At the r2SCANh level, triclinic BaGa2GeSe6 (space group P1) shows a cell volume per atom of 27.2 Å3/atom.
At the r2SCAN+rVV10 level, tetragonal TlIBr (space group I4/mmm) shows a cell volume per atom of 38.2 Å3/atom.
At the r2SCAN+rVV10 level, orthorhombic K2PoTe2 (space group Cmce) shows a cell volume per atom of 36.9 Å3/atom.
In experiments on CaCd2As2 (P-3m1), the volume is 23.99 Å³/atom (diffraction). According to GGA-PBE, trigonal CaCd2As2 (space group P-3m1) has a cell volume per atom of 24.8 Å3/atom.